1. VTa₃O₁₀ (Pm, no. 6): DFT (PBEsol) (remark: doubtful: it includes the strain energy of another functional's geometry) ΔHf -2.68 eV per atom
2. ZnCdAsI (R3m, no. 160): DFT (PBEsol) mean atomic volume 30.3 Å3/atom
3. MoW₂S₆O₃ (Cmmm, no. 65): DFT (LDA) DOS within ~0.4 eV of EF 0.318 states/eV per atom
4. Al₂Fe₄NbTa (R3̄m, no. 166): optB88-vdW (remark: doubtful: the gap is so narrow that the bands may be inverted) me* 0.24 m₀
5. Mg3Zn2O5 (R-3m), neutral Zn vacancy, 40-atom cell: DFT (PBE) mean radial shift ⟨Δr⟩ of the defect's first neighbours (negative if inward) 0.089 Å, maximum host-atom displacement Δr_max 0.100 Å
6. dimolybdenum nitride (R3̄m, no. 166), (112̄0)-oriented surface, 7.2-Å-thick slab: PET-MAD-S 1.6 (machine-learned potential) surface energy γ 3.18 J m-2
7. NbMo (Cmmm), (100) surface, 11.3 Å film: DFT (PBE) work function Φ 3.73 eV
8. Y2LuScO6 (P3m1), Mg substituting for Y (site 2 of 2), 1 in 8: MACE-MPA-0 (machine-learned potential) ΔE_sub 3.43 eV
9. ordered ZnS₀.₅Te₀.₅ (R3m, no. 160), (112̄0)-oriented surface, 8.1-Å-thick slab: HSE06@PBE valence band maximum below the vacuum level 6.00 eV
10. CdZn2S2Se (I-4m2), (100) surface, 7.9 Å film: PET-MAD-S 1.6 (machine-learned potential) surface energy γ 0.45 J m-2
11. Sb₂SeTe₂ (R3m, no. 160), nanosheet, 1L: PBE+D3(BJ) computed smallest valence-to-conduction band gap at the same k-point 0.892 eV [expt.: bulk Sb2SeTe2 (R-3m): band gap = 0.34 eV (296 K, optical transmission)]
12. ThHfSi₂O₈ (I4̄m2, no. 119), neutral native oxygen interstitial (Oᵢ), 36-atom simulation cell: hybrid DFT (HSE06) computed largest Eg near the Fermi energy 6.287 eV, computed energy gap between occupied and unoccupied states 6.287 eV